formula  space group  experiment  theory  formation energy [eV per atom]
W$_{3}$P  No. 121  -  DFT-PBE  -0.1
SnGaCo$_{4}$Mn$_{2}$  No. 123  -  DFT-r2SCAN  -0.2
CdNa$_{2}$Ge  No. 194  -  DFT-r2SCAN  -0.1
Cs2TiBr6  Fm-3m  formation enthalpy -1553 kJ/mol  HSEsol  -1.7
osmium dioxide  No. 136  formation enthalpy -70.4 kcal/mol (298 K)  DFT-PBE  -0.9
BiAuCa  No. 186  -  r2SCAN+rVV10  -0.8
LiNbO3-type zinc metastannate  -  -  r2SCANh  -1.8
ordered AuI$_{0.5}$Br$_{0.5}$  No. 101  -  r2SCAN+rVV10  -0.1
yttrium nickelate  No. 62  -  DFT-r2SCAN  -2.5
SrN2  I4/mmm  -  r2SCAN+rVV10  -0.7
Rb5CuO2S  P4/mmm  -  r2SCAN+rVV10  -1.2
CuSrBaO$_{3}$  No. 44  -  DFT-r2SCAN  -2.2
Na5ScO4  Pmmn  -  DFT-r2SCAN  -2.0
CuK$_{2}$N  No. 62  -  DFT-HSE06  0.2
SrFe2O4  P21/m  -  r2SCAN+U  -2.1
Heusler InPd$_{2}$Lu  -  -  DFT-r2SCAN  -0.9
S8I  P-1  -  r2SCAN+D4  0.0
VUF$_{6}$  No. 225  -  r2SCANh  -3.8
SnSrF$_{4}$  No. 129  -  r2SCAN+rVV10  -3.4
sodium magnesium hydride  No. 167  NaMgH3 (Pnma): formation enthalpy -145 kJ/mol, or -0.301 eV per atom (from hydrogen's equilibrium pressures)  DFT-r2SCAN  -0.3
SnAu$_{2}$SrSe$_{4}$  No. 23  -  HSEsol  -0.7
CrV$_{2}$Si$_{3}$B$_{3}$  No. 63  -  DFT-PBE  -0.6
CdBiF$_{6}$  No. 148  -  DFT-r2SCAN  -2.3
TlNaK$_{2}$P$_{2}$  No. 72  -  r2SCAN+rVV10  -0.4